When the (110) surface of TlGaTe2 [I4/mcm] is calculated with r²SCAN+rVV10, the E$_{vac}$ − E$_{VBM}$ is 4.50 eV.
We ran HSE06, as a correction to r²SCAN+rVV10 on the (0001) surface of GeAs2Te4 [R-3m] and found that its ionization potential from the HSE06 hybrid functional is 4.44 eV and its hybrid-functional (HSE06) electron affinity at the most stable facet is 4.09 eV.
When SrCaI4 [P2/m] is calculated with r²SCAN+rVV10, the heat of formation is -1.89 eV/atom.
When Al1 N1 O2 Zn2 [Cmc2$_{1}$] is calculated with r²SCAN+U, scaled to measurement, the Mn²⁺ emission energy (r2SCAN+U) is 2.39 eV.
We ran PET-MAD, on structures that it relaxed and DFT didn't on the (112) surface of NiZn3 [I4/mmm] (remark: on (112), next to Ni and Zn) and found that its machine-learned force field (MLFF) energy of side-by-side H$_{2}$ dissociation products at MLFF-optimized geometries is -0.64 eV.
We ran r²SCAN on the (001) face of layered perovskite Sr$_{2}$MoO$_{4}$ [I4/mmm] and found that its work function Φ is 1.68 eV.
When a neutral Ca vacancy in Ca2Ag2Al [Immm] is calculated with r²SCAN, the vacancy-induced change in total magnetic moment is 0.00 μ_B.
We ran r²SCAN on C3 Hf5 Sn2 [R$\bar{3}$m] and found that its theoretical density is 11.84 g/cm^3, its formation energy ΔE$_{cp}$ relative to the most competing phases is -1 meV per atom, its atomisation energy per atom is 7.06 eV/atom and its DOS at the Fermi level is 0.25 per eV per atom.
When Ag2 Cd1 S1 Se3 Sn1 [P1] is calculated with r²SCAN+rVV10, the theoretical density is 5.64 g/cm^3, the formation energy ΔE$_{cp}$ relative to the most competing phases is 9 meV per atom and the atomisation energy per atom is 3.17 eV/atom.
When As1 In1 Se1 [Pnma] is calculated with the single-layer tool (HSE06, on r²SCAN+rVV10's structure), the HSE06 energy gap of a single layer in vacuum is 1.86 eV.
We ran r²SCAN on Cu4Hg8PtGa3S16 [I-4] and found that its magnetic moment is 0.00 μ_B/atom.
When the (100) surface of CdAlSbTe [Pmn21] (against: water) is calculated with band alignment in G0W0 (on r²SCAN's bands), the G0W0 ionization potential is 5.96 eV, the E$_{vac}$ − E$_{CBM}$ (G_0W_0) is 4.03 eV, the G0W0 driving force for photocatalytic hydrogen evolution at pH 7 is 0.00 eV, the depth of the G₀W₀ valence band maximum below the water oxidation level at pH 7 is 0.71 eV and the G0W0 min(HER margin, OER margin) at pH = 7 is 0.00 eV.
We ran r²SCAN on Rh2InTe [P21/c] and found that its magnetic moment is 0.00 μ_B/atom.
When the point defect Sc$_{Ge}$ in Ge1 O3 Zn1 [Pnma] is calculated with the study of a defect (r²SCAN, against HSE06's band edges, with one trapped carrier's self-interaction removed), the formation energy of the defect with the Fermi level at mid-gap, under growth conditions that favour it is 1.18 eV.
We ran r²SCAN+rVV10 on the (010) face of Ag1 Bi24 Se24 Te23 [P1] and found that its surface energy is 0.31 J m⁻².
We ran r²SCAN+rVV10 on F8 K2 Mn1 [Pnma] and found that its average volume per atom is 12.9 Å³ per atom.
We ran HSE06 on Ca1 Li1 N1 Sn1 [I4mm] and found that its computed bandgap energy is 0.00 eV.
We ran RPA, on RPBE's structures on the (111) surface of PtAlGe [F-43m] and found that its adsorption energy of CO in the random phase approximation is -0.47 eV.
We ran r²SCAN, against HSE06's band edges on the point defect Mg$_{Sc}$ in wolframite-type ScNbO$_{4}$ [P2/c] and found that its E$_{C}$ − E$_{D}$ is 4.35 eV, its deepest defect level measured from the nearest band edge is 0.94 eV and its defect acceptor level above the valence band edge is 0.94 eV.
When ordered CdSn$_{0.5}$Si$_{0.5}$P$_{2}$ [I$\bar{4}$] is calculated with r²SCAN+rVV10, the magnetic moment is 0.00 μ_B/atom.
As measured, Bi2O3 (P-421c) has an optical gap of 2.27 eV (from a Tauc plot for an indirect gap, at an unstated temperature, by diffuse reflectance, on a powder). We ran GW (G0W0@r²SCAN) on Bi2O3 [P-421c] (start: r²SCAN) and found that its computed bandgap energy is 3.16 eV.
When Al4 Mn1 [I4/m] is calculated with r²SCAN, the mean formation energy of a set of vacancies is 0.99 eV.
We ran r²SCAN on ordered Mg$_{0.5}$Cd$_{0.5}$TiO$_{3}$ [R3] and found that its bulk modulus is 171 GPa.
We ran r²SCAN on Ni4FeS4 [I-42m] and found that its average volume per atom is 15.0 Å³ per atom.